First-principles data

Within DFT-PBE, tetragonal ordered Ba0.5Sr0.5HfO3 (P4/mmm, #123) (under +3% shear between [110] and [001]) (remark: doubtful: the result may have an error that comes from the set-up or the analysis) is found to have an electron effective mass m* of 0.49 m0.
Within rev-vdW-DF2, triclinic PbC2O4 (P-1, #2) ((001) in-plane biaxial strain of -0.5%) is found to have a largest C–ligand distance in the first coordination shell of 1.276 angstrom and a lattice strain Δd/d0 of the (001) planes of 0.551 %.
monoclinic aluminum lutetium oxide (AlLuO3) (P2_1/m, #11) was studied in DFT-PBEsol, where its average Al-site bond length (6 nearest neighbors) equals 1.977 angstrom.
Within DFT-PBEsol, monoclinic platinum palladium telluride (PtPdTe4) (P2/m, #10) ((001) in-plane biaxial strain of +1%) is found to have a computed band-gap energy of 0.00 eV.
tetragonal MgCuPCl (P4/mmm, #123) was studied in PET-OMat-S (machine-learned potential), where its wavenumber of the lowest-lying optical phonon at the Brillouin zone centre (negative if imaginary) equals 64.13 cm-1.
NbWS2Se2 (P3m1) (+1% biaxial strain in the (0001) plane) was studied in DFT (LDA), where its computed band-gap energy equals 0.00 eV.
rhombohedral lithium tantalum vanadium oxide (Li2TaVO6) (R3, #146) (+3% uniaxial deformation along [0001]) was studied in DFT-PBE, where its computed band-gap energy equals 2.44 eV.
ZrSe3 (P21/m) was studied in GFN1-xTB (tight binding) (remark: doubtful: the gap is so narrow that the bands may be crossed or inverted), where its computed band-gap energy equals 0.05 eV. Experiment gives it an optical gap of 1.25 eV (ZrSe3 type).
Within DFT-r2SCAN, cubic In (I-43d, #220) ((001) biaxial strain, ε∥ = -3%, ε⊥ = 0) is found to have a mean nearest-neighbour (NN) spacing of 3.112 angstrom, a minimum first-shell distance around In of 3.112 angstrom and a largest In–ligand distance in the first coordination shell of 3.157 angstrom.
Within DFT (LDA), ZnSiN2 (P-6m2) (remark: without LO-TO splitting) is found to have a highest phonon wavenumber at q = 0 (without LO–TO splitting) of 741 cm-1.
Within PET-OMAD-S (machine-learned potential), trigonal ordered InAs0.5Sb0.5 (P3m1, #156) (at p = 4.5 GPa) is found to have a wavenumber of the lowest-lying optical phonon at the Brillouin zone centre (negative if imaginary) of 26.77 cm-1.
CrN (I4/mmm) was studied in DFT-PBEsol, where its atomic volume equals 8.4 Å³ per atom. Experimentally, CrN (Fm-3m) has a volume of 8.92 Å³/atom (diffraction).
Within DFT-PBE, trigonal B6As5N (P31m, #157) (in the B6P5N lattice) is found to have a mean nearest-neighbour (NN) spacing of 1.782 angstrom and an average As-site bond length (4 nearest neighbors) of 1.991 angstrom.
trigonal GeBiGa3Te7 (P3m1, #156) was studied in r2SCAN+rVV10, where its E_form equals -0.18 eV per atom.
orthorhombic BiTeBr (Pnma, #62) was studied in r2SCAN+D4, where its mh* (harmonic average over directions) equals 1.588 m0.
Ru4Ge3Pb (R3) was studied in PET-MAD-S 1.6+D3(BJ) (machine-learned potential), where its atomic volume equals 15.3 Å³ per atom.